DFT results

Be3SrO4 (space group #190)
functional: PBE
compression modulus: 136 GPa

Fe2Co3Y3O12 (space group #230)
functional: r2SCAN+U
compression modulus: 165 GPa

Rh2VGe (space group I4/mmm)
functional: r2SCAN
compression modulus: 223 GPa

AuNa3Se2 (space group #167)
functional: r2SCAN
compression modulus: 27 GPa

WVHf (space group #74)
functional: PBE
compression modulus: 186 GPa

ZrPtGe (space group Pnma)
functional: PBE
compression modulus: 170 GPa

Be2NiCo (space group #123)
functional: r2SCAN
compression modulus: 207 GPa

PdTlF6 (space group #84)
functional: r2SCAN
compression modulus: 91 GPa

ruthenium tetraphosphide (RuP4) (space group #20)
functional: PBE
compression modulus: 148 GPa

Cr3BC (space group Cmcm)
functional: r2SCAN
compression modulus: 205 GPa

Sc2BC2 (space group #139)
functional: r2SCAN+rVV10
compression modulus: 150 GPa

γ-silicon nitride (space group #227)
functional: PBE
compression modulus: 293 GPa
experimental value: bulk modulus = 290 GPa (cubic spinel (gamma), powder)

ZnLu3N (space group #221)
functional: r2SCAN
compression modulus: 100 GPa

MgNaSb (space group #129)
functional: r2SCAN
compression modulus: 29 GPa

MoBeLi6O6F2 (space group #225)
functional: r2SCAN
compression modulus: 140 GPa

AuRbBr3 (space group #12)
functional: r2SCAN+rVV10
compression modulus: 18 GPa

AlV2B2 (space group #65)
functional: r2SCAN
compression modulus: 206 GPa

Ti3V3Ge2B (space group P-62m), no spin
functional: r2SCAN
compression modulus: 171 GPa

V2Ti3Ba2O9 (space group #123)
functional: PBE
compression modulus: 177 GPa

lutetium fluoride (LuF3) (space group #176)
functional: r2SCAN
compression modulus: 86 GPa

LaYIr4 (space group R-3m)
functional: r2SCAN
compression modulus: 199 GPa

yttrium oxysulfate (Y2O2(SO4)) (space group #15)
functional: r2SCAN
compression modulus: 132 GPa

NiYbC2 (space group #9), NM calculation
functional: r2SCAN
compression modulus: 145 GPa

HgCsSbTe3 (space group #11)
functional: r2SCAN+rVV10
compression modulus: 17 GPa

potassium dithioferrate (KFeS2) (space group #15)
functional: r2SCAN+rVV10
compression modulus: 24 GPa

TaSiAs (space group #129)
functional: r2SCAN
compression modulus: 169 GPa

Ga27CsGe25Te26 (space group #146)
functional: r2SCAN+rVV10
compression modulus: 15 GPa

NaKAs2Te2O12 (space group #147)
functional: r2SCAN+rVV10
compression modulus: 75 GPa

Pd7Re (space group #225)
functional: r2SCAN
compression modulus: 210 GPa

Pt4Rh2GeSi (space group #8)
functional: r2SCAN
compression modulus: 221 GPa

orthorhombic sodium tetrafluoroborate
functional: r2SCAN
compression modulus: 22 GPa

Be2CoTiGe (space group #139)
functional: r2SCAN
compression modulus: 149 GPa